{"formula": "NbWSe3Te", "sg": "P3m1", "case": "+0.75% biaxial strain in the (0001) plane", "xc": "DFT (LDA)", "DOS near EF (about ±0.2 eV) [states/eV per atom]": 0.623}
{"formula": "zinc-blende SiGe", "sg": "F-43m", "case": "+1.5% biaxial strain in the (001) plane, other dimensions held", "xc": "Tersoff (force field)", "remark": "without LO-TO splitting", "highest phonon wavenumber at q = 0 (without LO–TO splitting) [cm^-1]": 434, "measured": "Si0.5Ge0.5 (diamond-type random alloy, Fd-3m): highest zone-centre phonon 490 cm⁻¹ (film, 300 K, Raman scattering)"}
{"formula": "rhombohedral zinc metastannate", "sg": "#155", "xc": "MACE-MPA-0 (machine-learned potential)", "lowest ω_opt(Γ) (< 0 if imaginary) [cm^-1]": 85.56}
{"formula": "monoclinic Hf3CN2", "sg": "#12", "xc": "rSCAN", "DOS near EF (about ±0.4 eV) [states/eV per atom]": 0.246}
{"formula": "NiAs-type titanium monosulfide", "case": "+3% uniaxial strain along [11-20], other dimensions held", "xc": "DFT-PBEsol", "mean nearest-neighbor separation [Å]": 2.462, "shortest Ti nearest-neighbour distance [Å]": 2.462, "longest Ti bond length in the first coordination shell [Å]": 2.476}
{"formula": "trigonal Sc2AlGaN4", "sg": "#156", "xc": "DFT-PBEsol", "average electron effective mass [mₑ]": 0.29}
{"formula": "monoclinic Nb2AsP", "sg": "#7", "xc": "DFT-PBE", "cell volume per atom [Å³/atom]": 16.8}
{"formula": "orthorhombic AuIn2Sn2", "sg": "#41", "case": "+4.5% biaxial strain in the (001) plane", "xc": "DFT-PBEsol", "calculated band gap Eg [eV]": 0.00}